Calculated properties

Task: estimate the revPBE result for rock-salt SnP (Fm-3m) (remark: doubtful: it includes the strain energy of another functional's geometry).
Answer: formation energy per atom 0.0 eV atom⁻¹

Q: What does PBE give for the (110) TiAu$_{4}$ surface (I4/m, No. 87) (film 13.6 angstroms in thickness)?
A: The WF is 5.0 eV.

Q: What does PBEsol give for ordered Al$_{0.5}$Ga$_{3.5}$CO$_{4}$ (P1, No. 1)?
A: The mean atomic volume is 14 Å^3/atom.

Q: What does PET-OMAD-S+D3(BJ) (machine-learned potential) give for BiSb7Te3Se3 (Cm)?
A: The Hill shear modulus is 19.45 GPa, the VRH-averaged elastic modulus E is 51.39 GPa, the ω$_{max}$(Γ) of the simulation cell is 171.7 cm⁻¹ and the energy of mixing ΔE$_{mix}$ (reference states: Bi$_{8}$Te$_{3}$Se$_{3}$ and Sb$_{8}$Te$_{3}$Se$_{3}$, both in space group C2/m) is 9.710 meV per atom.

Task: estimate the PBEsol+D3(BJ) result for the (010) gamma-AlH$_{3}$ surface (film 11.0 angstroms in thickness).
Answer: computed minimum vertical band gap 2.710 eV
When bulk AlH3 (R-3c) is measured, the optical gap is 3.72 eV (powder, UV-vis diffuse reflectance absorption edge).

Q: What does LAK give for neutral interstitial zirconium (Zr$_{\mathrm{i}}$) in ordered PbZr$_{0.5}$Ti$_{0.5}$O$_{3}$ (P4mm, No. 99) (30-atom cell, chemical potentials of the pure elements) (remark: doubtful: it includes the strain energy of another functional's geometry)?
A: The energy of formation is 3.4 eV.

Task: estimate the GFN1-xTB (tight binding) result for InGaAl4P4As2 (#5).
Answer: Hill shear modulus 29.23 GPa, VRH-averaged elastic modulus E 76.76 GPa, ω$_{max}$(Γ) of the simulation cell 398.3 cm⁻¹, energy of mixing ΔE$_{mix}$ (reference states: GaAl$_{2}$P$_{2}$As and InAl$_{2}$P$_{2}$As, both in space group Imm2) -22.85 meV per atom, isotropic Poisson ratio (VRH) 0.313 and estimated Vickers hardness (empirical correlation) 4.414 GPa

Task: estimate the PBEsol result for a neutral H interstitial in Sn2Si4C5Ge (P3m1) (36-atom cell, from the pure elements).
Answer: energy of formation 0.3 eV

Q: What does PBEsol give for InAl$_{2}$P$_{2}$As (Imm2, No. 44)?
A: The a is 3.999 angstrom, the b lattice parameter is 12.04 angstrom, the unit-cell parameter c is 5.666 angstrom, the density is 3.721 g/cm3, the nearest-neighbor distance averaged over all atoms is 2.413 angstrom and the shortest interatomic distance d$_{min}$ is 2.369 angstrom.

Q: What does LDA give for Ga$_{2}$AlPAs$_{2}$ (P3m1, No. 156)?
A: The effective mass of electrons is 0.07 mₑ.

Task: estimate the r²SCAN result for the (010) CaZrCo$_{4}$Si$_{4}$ surface (C2/m, No. 12) (film 3.8 angstroms in thickness) (remark: doubtful: it includes the strain energy of another functional's geometry).
Answer: γ$_{surf}$ 2.2 J/m2

Task: estimate the PBE result for Ge substituting for Al in TiNbRu4Al2 (R-3m) (1 in 8) (remark: doubtful: it includes the strain energy of another functional's geometry).
Answer: substitution energy 0.4 eV

Q: What does PBE give for a (11-20)-oriented surface of LiCoO2 (P6_3mc) (7.1-Å-thick slab)?
A: The nearest-neighbor distance averaged over all atoms is 1.887 angstrom, the z$_{max}$ − z$_{min}$ of the slab's atomic positions is 5.554 angstrom and the shortest interatomic distance d$_{min}$ is 1.839 angstrom.

Q: What does PBE+D2 give for the (001) rock-salt MgO surface (film 12.6 angstroms in thickness)?
A: The ionisation energy is 5.2 eV.
Experiment gives MgO (Fm-3m) an ionisation energy of 6.7 eV (MIES).

Q: What does r²SCAN give for Al$_{2}$InB$_{3}$Sb$_{5}$As (P1, No. 1)?
A: The mean atomic volume is 23 Å^3/atom.

Task: estimate the PBEsol result for the (0001) Mn$_{3}$Sn surface (P6$_{3}$/mmc, No. 194) (film 6.4 angstroms in thickness).
Answer: WF 4.6 eV

Task: estimate the rev-vdW-DF2 result for CsSrBr3 (Cm) (remark: doubtful).
Answer: formation energy per atom -2.3 eV atom⁻¹

Task: estimate the PET-OMat-S (machine-learned potential) result for a germanium-on-silicon substitution (Ge$_{\mathrm{Si}}$) in PtPdSi (F-43m, No. 216) (1-in-8 replacement).
Answer: substitution energy 0.8 eV

Q: What does MACE-MPA-0+D3(BJ) (machine-learned potential) give for a neutral vacancy on the selenium sublattice (V$_{\mathrm{Se}}$) (site 2 of 3) in ordered MoS$_{0.5}$Se$_{1.5}$ (P-6m2, No. 187) (36-atom cell, chemical potentials of the pure elements)?
A: The energy of formation is 2.7 eV.

Task: estimate the MACE-MPA-0 (machine-learned potential) result for an antimony-on-tellurium substitution (Sb$_{\mathrm{Te}}$) (site 1 of 3) in ordered W$_{0.5}$Mo$_{0.5}$S$_{0.5}$Te$_{1.5}$ (P-3m1, No. 164) (1-in-18 replacement) (remark: doubtful: it includes the strain energy of another functional's geometry).
Answer: substitution energy 0.8 eV

Q: What does HSE06@PBE give for a neutral S vacancy (site 4 of 8) in CdHgZn6S8 (P3m1) (48-atom cell)?
A: The computed widest gap in the density of states around E$_{F}$ is 1.818 eV and the computed energy of the lowest unoccupied state relative to the highest occupied state is 1.818 eV.

Q: What does PBE give for a bismuth-on-cadmium substitution (Bi$_{\mathrm{Cd}}$) in ordered Cd$_{0.5}$Zn$_{0.5}$S (P-4m2, No. 115) (-1.5% biaxial strain in the (001) plane, 1/8 doping)?
A: The computed widest gap in the density of states around E$_{F}$ is 1.416 eV and the computed energy of the lowest unoccupied state relative to the highest occupied state is 0.000 eV.

Task: estimate the MS2 result for a neutral tungsten-on-titanium antisite (W$_{\mathrm{Ti}}$) (site 2 of 2) in TiWN$_{2}$ (Cm, No. 8) (24 atoms/cell).
Answer: electronic density of states near the Fermi level (within about 0.4 eV) 0.198 states/eV per atom

Q: What does rev-vdW-DF2 give for Al substituting for Ge in GeSb2Te4 (R3m) (1 in 4)?
A: The a is 4.268 angstrom, the unit-cell parameter c is 41.21 angstrom, the average distance from the dopant site to its 3 nearest neighbors is 2.785 angstrom and the relative change in volume per atom is -0.682 %.

Task: estimate the r²SCAN result for KBi2 (Fd-3m) (remark: doubtful: the k-mesh, or the interpolation on it, may be too coarse).
Answer: electronic density of states near the Fermi level (within about 0.4 eV) 0.280 states/eV per atom

Q: What does HSE06@PBE give for the (001) surface of rock-salt AgCl (Fm-3m) (11.2 Å film)?
A: The ionisation energy is 6.8 eV.
Experimentally, AgCl (Fm-3m) has an ionisation energy of 7.55 eV (UPS).

Q: What does PBE+D3(BJ) give for a sheet of ZrSe3 (P21/m) (1 layer)?
A: The E$_{vac}$ − E$_{CBM}$ is 4.9 eV.

Task: estimate the LDA result for W2ZrMoTe8 (Pm) (remark: doubtful: it includes the strain energy of another functional's geometry).
Answer: formation energy per atom -0.3 eV atom⁻¹

Q: What does PBE give for the (110) rock-salt RbBr surface (Fm-3m, No. 225) (film 7.4 angstroms in thickness)?
A: The γ$_{surf}$ is 0.2 J/m2.

Task: estimate the PET-OMat-S (machine-learned potential) result for the (001) surface of RhGe (Pnma) (9.7 Å film).
Answer: γ$_{surf}$ 1.4 J/m2

Task: estimate the PBE+D3(BJ) result for Hf2SSe2Te (P3m1).
Answer: electronic density of states near the Fermi level (within about 0.4 eV) 0.465 states/eV per atom

Task: estimate the PET-OMAD-S (machine-learned potential) result for Ti substituting for Ta in TaNb3C4 (Pmm2) (1 in 4).
Answer: substitution energy -0.4 eV